{"formula": "Ti3CN2", "sg": "C2/m, no. 12", "case": "Ti-site Hf (site 1 of 2), on 1 of 15 sublattice sites", "xc": "PET-OMat-S (machine-learned potential)", "substitution energy E_sub [eV]": 0.07}
{"formula": "SrEuSi3Ge", "sg": "Imm2", "xc": "PBEsol", "DOS near EF (about ±0.4 eV) [states/eV per atom]": 1.083, "spin polarization near the Fermi level [%]": 74.17, "largest atomic spin magnetic moment [μ_B]": 6.488, "mixing energy relative to SrEuGe4 and SrEuSi4 in the I-4m2 structure [meV per atom]": 12.49}
{"formula": "Sn", "sg": "P63/mmc, no. 194", "case": "(0001) slab, H-capped slab of thickness 7.5 Å", "xc": "PBEsol", "theoretical lowest direct band-gap energy E_dir [eV]": 0.292, "experiment": "bulk Sn (α (gray tin), Fd-3m): band gap = 0.0 eV (zero-gap)"}
{"formula": "Ga2Al3P4As", "sg": "R3m, no. 160", "case": "(11-20) slab, slab thickness = 7.8 Å", "xc": "r2SCAN+rVV10", "theoretical lowest direct band-gap energy E_dir [eV]": 1.797}
{"formula": "ScGaAl6N8", "sg": "P1", "xc": "PBEsol", "mean interatomic distance between scandium and its 4 nearest neighbouring atoms [Å]": 2.035}
{"formula": "M'-YTaO4", "sg": "P2/c", "case": "(010) surface, 16.6 Å film", "xc": "HSE06@PBE", "theoretical lowest direct band-gap energy E_dir [eV]": 6.141, "experiment": "bulk YTaO4 (C2/c): band gap = 5.0 eV (transmittance)"}
{"formula": "GeO2", "sg": "Cmmm", "case": "under +0.75% of biaxial strain in the (110) plane", "xc": "PBE+D3(BJ)", "theoretical largest eigenvalue gap in the neighborhood of the Fermi level [eV]": 0.853, "theoretical energy separation between the highest filled and lowest empty states [eV]": 0.853, "experiment": "unstrained GeO2 (rutile, P42/mnm): band gap = 4.68 eV (10 K, optical absorption)"}
{"formula": "ilmenite-type MgSnO3", "sg": "R-3", "case": "(0001) surface, 19.0 Å film", "xc": "HSE06@PBE", "E_vac − E_CBM [eV]": 3.11}
{"formula": "GaAl2P3", "sg": "P3m1, no. 156", "case": "Ga-site Hg, on 1 of 4 sublattice sites", "xc": "PBEsol", "lattice parameter a [Å]": 3.867, "lattice parameter c [Å]": 9.572, "average nearest-neighbor distance at the 4-coordinate dopant site [Å]": 2.502, "per-atom volume change ΔV/V0 [%]": 1.516}
{"formula": "PdAu", "sg": "Pm-3m, no. 221", "xc": "PBE", "average volume per atom [Å³ per atom]": 16.7}
{"formula": "PtNiSi2", "sg": "Pmn21, no. 31", "case": "(100) slab, slab thickness = 7.0 Å", "xc": "PBE", "γ_surf [J/m^2]": 1.65}
{"formula": "L12 MnPt3", "case": "(111) slab, slab thickness = 4.5 Å", "xc": "PBEsol", "remark": "doubtful", "DOS near EF (about ±0.2 eV) [states/eV per atom]": 1.116}
{"formula": "HfZr2Ti5N4", "sg": "Amm2, no. 38", "xc": "PET-OMat-S (machine-learned potential)", "polycrystalline shear modulus in the Voigt-Reuss-Hill approximation [GPa]": 103.2, "Hill Young's modulus EH [GPa]": 261.2, "highest zone-center phonon frequency of the computed cell [cm-1]": 578.5, "mixing energy relative to Zr3Ti5N4 and Hf3Ti5N4 in the Amm2 structure [meV per atom]": 1.753}
{"formula": "MnSeO3", "sg": "Pnma", "case": "(100) surface, 6.0 Å film", "xc": "PBEsol", "remark": "not the ground state", "E_vac − E_VBM [eV]": 5.16}
{"formula": "NbSi2C3", "sg": "P3m1, no. 156", "xc": "r2SCAN", "DOS near EF (about ±0.2 eV) [states/eV per atom]": 0.452}
{"formula": "GaAlPSb", "sg": "Pmm2, no. 25", "case": "neutral P antisite on the Ga site, 32-atom supercell, elemental reference states", "xc": "PBE", "remark": "doubtful: it includes the strain energy of another functional's geometry", "energy of formation [eV]": 1.72}
{"formula": "In3NAs2", "sg": "I-4m2, no. 119", "case": "(100) slab, slab thickness = 6.1 Å", "xc": "r2SCAN", "mean NN distance [Å]": 2.392, "slab thickness between the outermost nuclei [Å]": 4.912, "minimum nearest-neighbour distance [Å]": 2.160}
{"formula": "SiO2", "case": "(100) film, about 8 Å thick", "xc": "r2SCAN", "E_vac − E_VBM [eV]": 9.00}
{"formula": "wurtzite GaAs", "case": "(11-20) slab, slab thickness = 8.0 Å", "xc": "PBE+D4", "remark": "doubtful: it includes the strain energy of another functional's geometry", "γ_surf [J/m^2]": 0.77, "experiment": "GaAs (F-43m): surface energy = 0.73 J/m² (single crystal, (110) face, indentation bend fracture)"}
{"formula": "Al3P2As", "sg": "P3m1, no. 156", "case": "(11-20) slab, slab thickness = 3.9 Å", "xc": "PBE", "E_vac − E_CBM [eV]": 3.74}
{"formula": "AgSe", "sg": "F-43m, no. 216", "xc": "PBE", "DOS near EF (about ±0.2 eV) [states/eV per atom]": 0.943, "mean Fermi speed [10⁵ m/s]": 4.781}
{"formula": "SeS2", "sg": "C2, no. 5", "xc": "PBE+D3(BJ)", "remark": "doubtful", "lattice parameter a [Å]": 7.576, "unit-cell edge length b [Å]": 4.029}
{"formula": "zinc-blende CdS", "sg": "F-43m", "xc": "r2SCAN+D3(BJ)", "theoretical Eg [eV]": 1.55, "experiment": "band gap = 2.48 eV (cubic)"}
{"formula": "Sr2TiSnO6", "sg": "I4/m, no. 87", "case": "(100) slab, slab thickness = 8.4 Å", "xc": "PBEsol", "E_vac − E_VBM [eV]": 6.24}